Simulation summary

* C15 TiCo2 (Fd-3m), +3% biaxial strain in the (110) plane: DFT (LDA) volume 11.8 Å³ per atom [measured: unstrained TiCo2 (Fd-3m): volume 12.55 Å³/atom (diffraction)]
* TaAgZn2 intermetallic (P4mm): HSE12 volume 15.9 Å³ per atom
* sodium yttrium silver bromide (Na2YAgBr6) (R3): DFT-PBEsol mean electron effective mass 0.44 electron masses
* Nb3Ru6MnFe2 intermetallic (Immm): DFT-r2SCAN mean distance from Mn to its 8 nearest neighbours 2.693 Å
* CdTlF2Cl (P4mm): DFT (LDA) volume 19.6 Å³ per atom
* Zr3S3SeTe2 (Cm), +3% biaxial strain in the (001) plane: rVV10 volume 27.7 Å³ per atom
* hafnium tungsten vanadium nitride (HfW4VN6) (P3m1), lattice fixed to that of HfTi4VN6: DFT-r2SCAN density of states within about 0.4 eV of the Fermi level 0.492 states/eV per atom
* Hf2PdGa intermetallic (Fm-3m): PET-MAD-S 1.6 (machine-learned potential) lowest optical phonon at the zone centre (negative if imaginary) 59.41 cm⁻¹